| Formula | Symmetry | Case | Method | V/N [Å³/atom] | experiment |
|---|---|---|---|---|---|
| MgZn2O3 | Immm, #71 | - | PET-OMAD-S (machine-learned potential) | 10 | - |
| Ti3Pt5 | P4/mmm | - | HSE06 | 15 | Ti3Pt5 (Ibam): volume 15.21 Å³/atom (diffraction) |
| CaAg3Zn2 | Cmmm, #65 | - | LDA | 18 | - |
| PtTe5 | Cmmm, #65 | at 4.5 GPa | optPBE-vdW | 28 | - |
| AgSO4 | P-1 | +1.5% biaxial strain in the (010) plane | r2SCAN | 14 | - |
| TlPO4 | I-4 | - | B1WC | 18 | TlPO4 (Cmcm): volume 12.73 Å³/atom (diffraction) |
| MnPt5 | P2/m, #10 | - | MACE-MPA-0 (machine-learned potential) | 15 | - |
| InGa2Al3Sb6 | P3m1, #156 | -1% biaxial strain in the (11-20) plane | PBEsol | 29 | - |
| InGa3P3As | Amm2 | +0.5% uniaxial strain along [001] | r2SCAN | 22 | - |
| rubidium hydrosulfide | P21/m, #11 | - | PET-OMat-S (machine-learned potential) | 28 | - |
| K2LaRuO6 | Fm-3m, #225 | - | LDA | 15 | - |
| Ba2As | Fm-3m, #225 | - | HSE06 | 40 | Ba2As (I4/mmm): volume 38.07 Å³/atom (diffraction) |
| LaTa2Ru3 | P4/mmm | - | PBEsol | 17 | - |
| Zn2SeTe | P3m1 | at 0.5 GPa | HISS | 25 | - |
| BaSrZrS4 | P21/m, #11 | - | PBEsol | 28 | - |
| Ta9SnPb2 | C2/m, #12 | - | HSE06 | 19 | - |
| SrMgGa2 | Fm-3m, #225 | - | r2SCAN | 23 | - |
| ordered Zn0.25Hg0.75Se | Amm2, #38 | - | LDA | 28 | - |
| Na2AlGaSe4 | I-42m, #121 | - | SevenNet-l3i5+D3(BJ) (machine-learned potential) | 22 | - |
| InNbO4 | F-43m | - | r²SCAN+D3(BJ)-ATM | 29 | InNbO4 (P2/c): volume 11.96 Å³/atom (diffraction) |
| ordered Sb0.5As2.5Ga2 | R3m, #160 | - | r2SCAN | 25 | - |
| Sr2CaLaIr | P4/mmm | - | r2SCAN | 41 | - |
| Ga2AlPSb2 | P3m1, #156 | +1.5% uniaxial strain along [1-100] | PET-OMat-S (machine-learned potential) | 27 | - |
| Mg4PtAu3Ga2 | C2, #5 | - | PBEsol | 18 | - |
| H6O2ICl | R3m, #160 | - | SevenNet-l3i5+D3(BJ) (machine-learned potential) | 14 | - |
| δ-Pd2Al3 | - | at 1.5 GPa | MEAM (force field) | 15 | - |
| Zr5Ag | P4/mmm, #123 | - | r2SCAN | 22 | - |
| Nb6CN5 | R32, #155 | - | PBEsol | 11 | - |
| ZnInGaSe4 | I-4, #82 | - | PBEsol | 25 | - |
| AuGaTeSe | I212121, #24 | - | optB88-vdW | 29 | - |
| Sn2Se | P63/mmc | - | BEEF-vdW | 28 | - |
| MgLaCu2Zn2 | P-3m1 | - | r2SCAN | 19 | - |